Computed values

Task: estimate the r²SCAN+D3(BJ) result for AgAuS2 (C2/m) (+0.75% isotropic strain within the (010) plane).
Answer: volume 20 Å³ per atom

Q: What does DFT (r2SCAN) give for AuSb3O6 (P2/m) (at 5 GPa)?
A: The hole mass (harmonic mean over directions) is 1.476 m_e.

Task: estimate the hybrid DFT (HSE06) result for SnSe2 (I4/mcm).
Answer: theoretical band gap 0.0 eV
In experiments on SnSe2 (P-3m1), the band gap is 1.02 eV.

Task: estimate the BEEF-vdW result for NaSrTiNbO6 (F-43m) (remark: without LO-TO splitting).
Answer: highest zone-center phonon frequency 848 cm⁻¹

Q: What does DFT (r2SCAN) give for Mg3BN3 (P4/mmm)?
A: The median energy of the optical transitions is 7.829 eV.

Task: estimate the DFT (PBEsol) result for Nb5WMo4 (P4/mmm).
Answer: volume 16 Å³ per atom

Task: estimate the r²SCAN+rVV10 result for ZrTaMo2S8 (Pmm2) (-1% isotropic strain within the (010) plane).
Answer: density of states within about 0.4 eV of the Fermi level 0.460 states/eV per atom, energy relative to the unstrained cell 3.307 meV/atom and mean in-plane stress, positive in tension -2.564 GPa

Task: estimate the SevenNet-0+D3(BJ) (machine-learned potential) result for ScIn6GaN8 (P3m1).
Answer: volume 15 Å³ per atom

Task: estimate the DFT (PBEsol) result for Cu2HgSiS2Se2 (Fmm2).
Answer: transverse speed of sound in a polycrystal 2.131 km/s and elastic Debye temperature 260.6 K

Task: estimate the SOGGA11 result for Nb2MoAl (Fm-3m).
Answer: lowest optical phonon at the zone centre (negative if imaginary) 90.64 cm⁻¹

Task: estimate the hybrid DFT (HSE06) result for Ga2Al5P7 (R3m).
Answer: formation energy -0.7 eV per atom

Q: What does mBEEF give for SnTe2 (P6_3mc) (remark: doubtful)?
A: The density of states within about 0.2 eV of the Fermi level is 0.347 states/eV per atom.

Q: What does DFT (PBEsol) give for NpNi2 (R-3m) (+1.5% [0001] uniaxial strain)?
A: The volume is 14 Å³ per atom.
When unstrained NpNi2 (Fd-3m) is measured, the volume is 14.90 Å³/atom (diffraction).

Q: What does AM05 give for IrTl2SbO8 (Cmmm)?
A: The net magnetic moment is 0.1 μB per atom.

Q: What does DFT (r2SCAN) give for Cu2CdSnTe4 (P1)?
A: The volume is 30 Å³ per atom.

Task: estimate the DFT (PBEsol) result for CsMnBr3 (P6_3/mmc) (+2% isotropic strain within the (0001) plane) (remark: not the ground state; doubtful).
Answer: hole mass (harmonic mean over directions) 1.185 m_e

Task: estimate the vdW-DF2 result for W3Si5C8 (P3m1).
Answer: density of states within about 0.4 eV of the Fermi level 0.366 states/eV per atom

Task: estimate the MGGAC result for Cu6CoNi (P-6m2).
Answer: reflectance at 589 nm 64.11 %, refractive index at 589 nm 2.203, extinction coefficient at 589 nm 3.781, refractive index at 193 nm 0.989 and extinction coefficient at 193 nm 1.761

Q: What does OFR2 give for Ti2WCr2Mo (C2/m)?
A: The density of states within about 0.2 eV of the Fermi level is 0.543 states/eV per atom.

Q: What does MACE-MPA-0 (machine-learned potential) give for AgMnTiTe4 (Imma) (remark: without LO-TO splitting)?
A: The highest zone-center phonon frequency is 202 cm⁻¹.

Task: estimate the SCAN result for Pb5CdSe6 (C2/m) (remark: doubtful: it includes the strain energy of another functional's geometry).
Answer: formation energy -0.6 eV per atom

Task: estimate the SevenNet-0 (machine-learned potential) result for YZn2Ga2 (P4/nmm).
Answer: lowest optical phonon at the zone centre (negative if imaginary) 36.24 cm⁻¹

Task: estimate the vdW-DF-C09 result for BaMg5Ni2 (Immm) (using the BaMg5Au2 cell parameters).
Answer: density of states within about 0.2 eV of the Fermi level 0.669 states/eV per atom

Task: estimate the TASK result for TaW2S2Se4 (P3m1).
Answer: density of states within about 0.2 eV of the Fermi level 0.404 states/eV per atom

Q: What does DFT (PBEsol) give for Fe3B (I-42m) (-2.4% isotropic strain within the (100) plane)?
A: The net magnetic moment is 1.2 μB per atom.

Q: What does PBEsol+DMFT give for Nb2VSi2 (P4/mbm)?
A: The largest lasting moment of a d shell in the paramagnet is 0.455 μB, the largest instantaneous moment of a d shell is 1.917 μB and the mass enhancement of the quasiparticles is 1.300.

Task: estimate the HISS result for AuIn2 (Fm-3m) (+1.8% shear strain between [001] and [110]).
Answer: energy relative to the unstrained cell 1.153 meV/atom and shear stress 0.714 GPa

Q: What does N12 give for ScPo (P6_3/mmc)?
A: The formation energy is -0.6 eV per atom.

Task: estimate the r²SCAN+SOC result for La2Rh4FeAs3 (P-4m2).
Answer: theoretical band gap 0.0 eV

Q: What does DFT (r2SCAN) give for Ba6SSe3Te2 (C2/m) (-1.6% biaxial strain in the (100) plane)?
A: The energy relative to the unstrained cell is 6.378 meV/atom and the mean in-plane stress, positive in tension is -1.640 GPa.

Q: What does DFT (PBEsol) give for Sc4Co3 (R-3m) (using the Sc4Ir3 cell parameters)?
A: The elastic constant C33 is 77.22 GPa, the elastic constant C44 is 47.30 GPa, the Poisson's ratio (Hill average) is 0.294, the longitudinal speed of sound in a polycrystal is 4.682 km/s, the transverse speed of sound in a polycrystal is 2.530 km/s and the elastic Debye temperature is 319.7 K.

Task: estimate the evGW0@r²SCAN result for ZnSe (I-43m).
Answer: theoretical smallest direct gap 3.257 eV and median energy of the optical transitions 6.966 eV
As measured, ZnSe (F-43m) has a band gap of 2.58 eV (298 K).